DFT results

When an atomically thin sheet of SnZnSe2 (strained +2.4% along both in-plane axes) is calculated with WC, the calculated minimum direct band gap is 1.353 eV. As measured, BaNb2O6 (C2221) has a band gap of 3.77 eV (powder, diffuse reflectance). When BaNb2O6 in Pmma is calculated with HSE06 hybrid DFT, the calculated minimum direct band gap is 3.878 eV and the median photon energy hν for optical transitions is 8.193 eV. We ran r2SCANh on C10H2F4O2Te in P-1 and found that its calculated minimum direct band gap is 3.568 eV. As measured, unstrained SiO2 (P42/mnm) has an optical gap of 8.75 eV (single crystal, 290 K, optical absorption threshold). When coesite (SiO2) (biaxial ε∥ = +2%, (100) plane) is calculated with evGW0@r2SCAN, the calculated minimum direct band gap is 9.099 eV and the median photon energy hν for optical transitions is 17.21 eV. When C2H8MgN2O4S2 in P21/c (pressure: 2 GPa) is calculated with HSE06+D3, the calculated minimum direct band gap is 5.437 eV. We ran HSE06+D3 on Al2TeS4 in C2/m and found that its calculated minimum direct band gap is 2.669 eV, its GH is 10.61 GPa, its Young's modulus (Voigt–Reuss–Hill average) is 25.80 GPa and its Voigt-Reuss-Hill Poisson ratio ν_VRH is 0.216. When Li2MgPbS4 in I-4 is calculated with HSE12s, the calculated minimum direct band gap is 2.645 eV. We ran HSE06 hybrid DFT on Au2HgSiSeTe3 in P1 (in the Ag2HgSiSeTe3 lattice) and found that its calculated minimum direct band gap is 0.668 eV.